GaSb-I, +1.5% biaxial strain in the (110) plane, other dimensions held / PET-OMat-S+D3(BJ) (machine-learned potential) (remark: without LO-TO splitting) / highest optical phonon frequency at Γ 215 1/cm [experimental value: unstrained GaSb (zinc blende, F-43m): highest zone-centre phonon 225.6 cm⁻¹ (Raman scattering)]